First-principles data

- osmium (Os) (space group No. 194), shear strain of +2.25% between the [0001] and [1-100] directions: DFT-PBEsol mean distance to the nearest neighbour 2.641 Å, shortest distance from Os to its first shell of neighbours 2.641 Å, longest distance from Os to its first shell of neighbours 2.728 Å
- magnesia (MgO) (space group No. 225), shear strain of +6.75% between the [001] and [110] directions: r2SCAN+rVV10 energy relative to the unstrained cell 20.76 meV/atom, shear stress 10.75 GPa
- sphalerite-type cadmium selenide: DFT (LDA) (remark: doubtful: it includes the strain energy of another functional's geometry) formation energy -0.52 eV per atom [measured: CdSe (P63mc): formation enthalpy -140 kJ/mol (298 K, thermochemical tables)]
- Sc2InN3 (space group No. 139), biaxially strained by +0.75% in the (001) plane: DFT-PBEsol lattice constant a 3.226 Å, lattice constant c 13.61 Å, density 5.786 g/cm³, mean distance to the nearest neighbour 2.217 Å, shortest distance from N to its first shell of neighbours 2.185 Å, longest distance from N to its first shell of neighbours 2.334 Å
- ScAlN2 (space group No. 166), biaxially strained by +1.6% in the (0001) plane: DFT-PBEsol volume 10.0 Å³ per atom
- w-boron nitride (space group No. 186), shear strain of +2.25% between the [11-20] and [0001] directions: GW (G0W0@PBEsol) calculated band gap 6.71 eV [measured: unstrained BN (hexagonal, P63/mmc): band gap 6.4 eV (approximate)]
- ilmenite-type magnesium metastannate: DFT (LDA) hole mass (harmonic mean over directions) 1.808 m_e
- CsCl-type SrCd, shear strain of +2.25% between the [001] and [110] directions: DFT-PBEsol resistivity at 300 K 20.2 μΩ cm
- KLiSe (space group No. 129): DFT-PBEsol elastic constant C33 39.67 GPa, elastic constant C44 13.77 GPa, Poisson's ratio (Hill average) 0.243, longitudinal speed of sound in a polycrystal 4.058 km/s, transverse speed of sound in a polycrystal 2.363 km/s, elastic Debye temperature 271.3 K
- AlB2-type scandium diboride: WC density of states within about 0.2 eV of the Fermi level 0.307 states/eV per atom, mean Fermi velocity 6.032 10⁵ m/s
- scheelite-type BaMoO4 (space group I41/a), at 6 GPa: DFT (LDA) (remark: doubtful) hole mass (harmonic mean over directions) 2.568 m_e
- antifluorite Li2Se (space group Fm-3m), +1% biaxial strain in the (001) plane: GLLB-SC hole mass (harmonic mean over directions) 0.675 m_e
- RuCu2Al (space group P-3m1): RPBE volume 13.6 Å³ per atom
- B2 IrAl: DFT (r2SCAN) volume 13.5 Å³ per atom
- NaNCO (space group No. 160), biaxially strained by -1% in the (0001) plane: DFT-PBEsol elastic constant C44 -0.26 GPa, energy relative to the unstrained cell 0.515 meV/atom, mean in-plane stress, positive in tension -0.404 GPa
- YCu (space group No. 221): AM05 volume 19.7 Å³ per atom